DFT results

crystal & space group & case & measured & theory & remark & ionization energy [eV] \\
\hline
rutile TiO2 & P42/mnm & (100) surface, 9.2 Å film & TiO2 (P42/mnm): ionisation energy = 7.36 eV (single crystal, (001) face, photoelectron spectroscopy) & GGA-PBEsol & - & 7.71 \\
Ge1 P6 Si3 Sn2 & - & 2D slab & - & PBE0@PBE & doubtful & 6.36 \\
rock-salt NaBr & Fm-3m & (110) surface, 4.2 Å film & - & r²SCAN & - & 6.47 \\
Ge2SSe & P21/m & sheet, 1 layer & Ge2SSe (alloy, Pnma): ionisation energy = 5.6 eV (XPS) & revPBE & - & 4.56 \\
Cd1 Mo1 O6 Sn1 & P312, trigonal & (11-20) facet, 8.0 Å thick & - & GGA-PBE & - & 7.23 \\
Ge1 O3 Ti1 & R-3, rhombohedral & 2D slab, 2L & - & rSCAN & - & 5.68 \\
Cd1 Cl6 Hf1 & R3, rhombohedral & 2D slab, layer count 1 & - & LDA & - & 8.13 \\
Bi1 Ta1 Te4 & Pmn2$_{1}$, orthorhombic & (100) facet, 7.7 Å thick & - & GGA-PBEsol & - & 4.83 \\
Al3 N4 Sc1 & P3m1, trigonal & (11-20) facet, 6.4 Å thick & - & GGA-PBEsol & - & 5.14 \\
Al2 As1 Ga1 P2 & P3m1, trigonal & (11-20) facet, 7.8 Å thick & - & HSE06@PBE & - & 5.93 \\
MgO & Fm-3m & (001) surface, 12.5 Å film & MgO (Fm-3m): ionisation energy = 6.7 eV (MIES) & r²SCAN & - & 5.45 \\
antifluorite Mg$_{2}$Ge & Fm-3m, cubic & (111) facet, 3.7 Å thick & - & GGA-PBE & - & 3.53 \\